DFT results

[PBEsol] Al4 Nb1 W3 in Pm, on the lattice of Ti3NbAl4: calculated bandgap = 0.00 eV
[r2SCAN] Cd2 Mg1 Te3 in Cmc21, -2.25% uniaxial strain along [001]: static k value = 9.1
[PET-OMat-S (machine-learned potential)] Ta3 W2 Zr1 in P4/mmm, on the lattice of Ta3NbW2 (remark: without LO-TO splitting): highest Γ-point phonon frequency = 195 cm^-1
[r2SCAN+D3(BJ)] 1T-HfS2 in P-3m1, +0.5% biaxial strain in the (0001) plane: V/N = 22.4 A^3/atom
[r2SCAN] InAl2As3 in P3m1: V/N = 24.6 A^3/atom
[PBEsol] CaY2P in R-3m: room-temperature resistivity = 58.6 micro-ohm cm
[PET-OMAD-S (machine-learned potential)] Ga2AlPBi2 in Imm2: V/N = 27.4 A^3/atom
[HISS] C1 F2 N2 Sr2 in P-3m1, -0.5% uniaxial strain along [1-100] (remark: without LO-TO splitting): highest Γ-point phonon frequency = 2204 cm^-1
[rVV10] Co1 F1 I1 in P21/m: lowest zone-center optical phonon frequency (negative if imaginary) = 64.60 cm^-1
[LDA] ordered Hg0.25Zn0.75S0.5Se0.5 in Cmm2: CBM effective mass = 0.09 m_e
[HSE06] YZr2Al in P4/mmm: calculated bandgap = 0.00 eV
[HISS] As2 Bi3 La6 Sb1 in C2/m, at 6 GPa: V/N = 31.1 A^3/atom
[r2SCAN] MgYAuGa in F-43m, +2% uniaxial strain along [110], other dimensions held: lowest zone-center optical phonon frequency (negative if imaginary) = 75.58 cm^-1
[MS-PBEl] 3R-TaS2, +2% biaxial strain in the (0001) plane: calculated bandgap = 0.00 eV
[MACE-MPA-0 (machine-learned potential)] Cd2 O6 Sb1 Y1 in R3: V/N = 13.6 A^3/atom
[PBEsol] half-Heusler TiIrAs: direction-averaged hole mass mh (harmonic mean) = 0.419 m_e, Voigt–Reuss–Hill shear modulus = 66.34 GPa, VRH Young's modulus = 177.9 GPa, elastic stiffness c11 = 251.4 GPa, elastic stiffness c12 = 154.1 GPa
[PBEsol] Bi1 Li1 Mg1 in R-3m: enthalpy of formation = -0.43 eV/atom
[HSE06] B4NP2Sb in P3m1 (remark: without LO-TO splitting): highest Γ-point phonon frequency = 959 cm^-1
[PBEsol] CrAs2 in C2/m, +4.5% uniaxial strain along [001], other dimensions held: DOS within ~0.2 eV of EF = 0.413 states/eV per atom, ΔE vs. the undeformed cell = 23.17 meV/atom, tension-positive uniaxial stress = 10.70 GPa
[BEEF-vdW] NbMo3Se2Te6 in P3m1: enthalpy of formation = -0.37 eV/atom
[PBEsol+DMFT] Al1 Hf1 Ir1 Ru1 in F-43m: largest lasting magnetic moment of any d shell in the paramagnetic regime = 0.000 μ_B, maximum equal-time d-shell moment = 1.405 μ_B
[rVV10] F6 Mg1 V2 in C2/m (remark: not the ground state): lowest zone-center optical phonon frequency (negative if imaginary) = 80.78 cm^-1
[HSE06] In5P4Sb in Imm2, -3.6% biaxial strain in the (100) plane, other dimensions held: calculated minimum vertical band gap = 1.193 eV
[PBEsol+SOC] L12 TiNi3 in Pm-3m: DOS within ~0.2 eV of EF = 0.508 states/eV per atom
[r2SCAN+rVV10] In1 Sn1 Te1 in R-3m (remark: without LO-TO splitting): highest Γ-point phonon frequency = 203 cm^-1
[HSE06+D3(BJ)] In1 Te1 in R-3m: calculated minimum vertical band gap = 0.914 eV; vs expt.: In1 Te1 (tetragonal TlSe-type, I4/mcm): band gap 0.4 eV (77 K, scanning tunnelling spectroscopy)
[HSE06] Bi2 Ca1 O6 Sn1 in R3: elastic stiffness c33 = 81.28 GPa, elastic stiffness c44 = 28.09 GPa, Poisson's ratio (Hill) = 0.290, vL (polycrystal) = 3.648 km/s, polycrystalline transverse sound velocity = 1.985 km/s, Debye temperature ΘD from the average sound velocity = 267.1 K
[r2SCAN+SOC] Ru2 Ta2 W1 in I4mm, on the lattice of Ta2WMo2: calculated bandgap = 0.00 eV
[PBEsol] CdSc2In in C2/m: V/N = 21.4 A^3/atom
[PET-OMat-S (machine-learned potential)] Bi3 K3 S1 Se3 Te2 in Cm (remark: without LO-TO splitting): highest Γ-point phonon frequency = 187 cm^-1
[PBEsol] Al3 Au1 Sc2 in R-3m: DOS within ~0.2 eV of EF = 0.788 states/eV per atom, Voigt–Reuss–Hill shear modulus = 67.54 GPa, VRH Young's modulus = 167.2 GPa, elastic stiffness c11 = 192.5 GPa, elastic stiffness c12 = 53.85 GPa, elastic stiffness c13 = 62.94 GPa
[r2SCAN] β-MgAgSb: lowest zone-center optical phonon frequency (negative if imaginary) = 40.30 cm^-1